DFT results

Formula & Symmetry & Case & measured & Functional & Remark & Result \\
\hline
2H-WTe$_{2}$ & - & neutral W self-interstitial, 24-atom simulation cell & - & r2SCAN+rVV10 & - & maximum atomic displacement in the host lattice 1.527 Å \\
tetragonal SnZn$_{3}$Pt$_{4}$Ca$_{2}$ & P$\bar{4}$m2 & - & - & r2SCAN meta-GGA & - & cell parameter a 4.234 Å; unit cell dimension c 10.77 Å \\
orthorhombic ordered LaRh$_{2}$Ga$_{1.5}$Al$_{0.5}$ & C222 & Li incorporated on the Ga sublattice (5-fold site), substituted fraction x = 1/9 & - & HSE06 hybrid DFT & - & density of states within about 0.4 eV of the Fermi energy 0.400 states/eV per atom \\
cubic UB$_{12}$(001) slab & Fm$\bar{3}$m & d$_{slab}$ = 7.4 Å & - & GGA-PBEsol & - & density of states within about 0.2 eV of the Fermi energy 0.579 states/eV per atom \\
Ba2PtInO6 & Fm-3m & C substituting for O, 1 in 24 & - & HSE06 hybrid DFT & - & density of states within about 0.4 eV of the Fermi energy 0.360 states/eV per atom \\
monoclinic In$_{4}$NP$_{2}$As(010) slab & Cm & d$_{slab}$ = 8.0 Å & - & r2SCAN+rVV10 & - & electron affinity (EA) 4.3 eV \\
URuGa & P-62m & (10-10) surface, 5.8 Å film & - & r2SCAN meta-GGA & - & density of states within about 0.2 eV of the Fermi energy 0.948 states/eV per atom; spin polarisation near the Fermi level 41.70 %; maximum local spin moment 2.183 μB \\
cubic Fe$_{3}$Sr$_{4}$LiO$_{12}$ & Im$\bar{3}$m & neutral O vacancy defect (next to 2 Fe), 40-atom simulation cell & - & GGA-PBEsol & doubtful & total magnetization of the cell 20.19 μB \\
rhombohedral Ir$_{3}$CoLa$_{2}$ & R$\bar{3}$m & - & - & GGA-PBEsol & - & volume 18 Å³/atom \\
Mg3ZnTe4 & Cm & - & - & DFT-LDA & doubtful: it includes the strain energy of another functional's geometry & formation enthalpy -0.7 eV/atom \\
hexagonal Sc$_{3}$GeN$_{2}$ & P6$_{3}$/mmc & neutral N self-interstitial, 36-atom simulation cell & - & GGA-PBEsol & - & density of states within about 0.4 eV of the Fermi energy 0.218 states/eV per atom \\
tetragonal Al$_{3}$ZnNi$_{4}$ & P4/mmm & - & - & GGA-PBEsol & - & formation enthalpy -0.6 eV/atom \\
D019 Ir$_{3}$W(10$\bar{1}$1) slab & - & d$_{slab}$ = 16.1 Å & - & HSE06 hybrid DFT & doubtful: it includes the strain energy of another functional's geometry & γ$_{surf}$ 3.7 J/m2 \\
tetragonal In$_{2}$ZnBa$_{4}$ & I4/mmm & Ga incorporated on the In sublattice, substituted fraction x = 1/8 & - & GGA-PBEsol & - & density of states within about 0.4 eV of the Fermi energy 0.910 states/eV per atom \\
rhombohedral Ir & R$\bar{3}$m & - & Ir (phase not stated): band gap 0 eV (metallic, no gap) & HSE06 hybrid DFT & - & calculated VBM–CBM gap 0.0 eV \\
MgZr4Zn & P4/mmm & (110) surface, 6.6 Å film & - & r2SCAN meta-GGA & - & γ$_{surf}$ 1.6 J/m2 \\
SnO & - & N incorporated on the O sublattice in a sheet, 12.5% N substitution & - & r2SCAN+rVV10 & - & vacuum work function 5.2 eV \\
LiCaUF₈ & I-4, no. 82 & tungsten dopant on a uranium site, sublattice concentration 1/4 & - & PBEsol+U+D3(BJ)-ATM & - & total magnetization of the cell 4 μB; maximum local spin moment 1.052 μB \\
L10 CuAu & - & W incorporated on the Au sublattice, substituted fraction x = 1/16 & - & optB86b-vdW & - & density of states within about 0.4 eV of the Fermi energy 0.374 states/eV per atom \\
InAg$_{2}$Mg$_{2}$ & - & thin (100)-oriented layer, ca. 8 Å thick, in the ordered crystal's own setting, outermost Ag sites occupied by Hg & - & SCAN+rVV10 & doubtful & density of states within about 0.2 eV of the Fermi energy 0.353 states/eV per atom \\
ilmenite-type SnCdO$_{3}$ & - & C incorporated on the O sublattice, substituted fraction x = 1/24 & - & r2SCAN meta-GGA & - & substitutional energy 7.6 eV \\
monoclinic Cu$_{6}$Pd$_{5}$Pt & C2/m & - & - & r2SCAN meta-GGA & - & cell parameter a 4.218 Å; b-axis lattice constant 12.66 Å; unit cell dimension c 5.956 Å \\
orthorhombic NbVO$_{4}$ & Pbcn & - & - & GGA-PBEsol & without LO-TO splitting & maximum zone-center phonon frequency (no LO-TO splitting) 737 cm-1 \\
trigonal Hf$_{2}$CN$_{4}$ & P$\bar{3}$m1 & - & - & LAK & - & calculated largest eigenvalue gap in the neighborhood of the Fermi level 3.063 eV; calculated E$_{gap}$ (HOMO-LUMO) 3.063 eV \\
MnMoP2 & P63/mmc & (11-20) surface, 8.0 Å film & - & r2SCAN meta-GGA & doubtful: the cell isn't fully relaxed & vacuum work function 4.6 eV \\
TaSn3S6Se2 & - & neutral S vacancy (site 3 of 6) in a sheet, 36-atom cell & - & EV93 & doubtful & vacuum work function 4.5 eV \\
orthorhombic Al$_{4}$TaTi(010) slab & Cmcm & d$_{slab}$ = 6.1 Å & - & r2SCAN+SOC & - & calculated VBM–CBM gap 0.0 eV \\
BaAu2GaGe & P4/nmm & (100) surface, 4.6 Å film & - & HSE06 hybrid DFT & doubtful & density of states within about 0.2 eV of the Fermi energy 0.331 states/eV per atom \\
triclinic Cu$_{13}$Au$_{2}$ & P$\bar{1}$ & Pd incorporated on the Au sublattice, substituted fraction x = 1/4 & - & r2SCAN meta-GGA & - & cell parameter a 5.770 Å; b-axis lattice constant 5.810 Å; unit cell dimension c 6.344 Å; mean distance between the dopant and its 12 nearest neighbours 2.614 Å; relative change in volume per atom -0.772 % \\
tetragonal ZnAgY$_{4}$(101) slab & P4/mmm & d$_{slab}$ = 10.2 Å & - & r2SCAN meta-GGA & - & mean nearest-neighbour distance 3.059 Å; separation of the film's two opposite outermost atomic planes 9.043 Å; smallest interatomic separation 3.009 Å \\
orthorhombic In$_{3}$Zn$_{4}$La$_{2}$Mg & C222 & Ge incorporated on the In sublattice (4-fold site), substituted fraction x = 1/9 & - & r2SCAN+SOC & - & density of states within about 0.4 eV of the Fermi energy 0.343 states/eV per atom \\
B-Ta2O5 & C2/c & (001) surface, 5.4 Å film & bulk Ta2O5 (Amm2): band gap 4.0 eV (powder, diffuse reflectance) & HSE06 hybrid DFT & - & calculated minimum direct energy gap 4.110 eV \\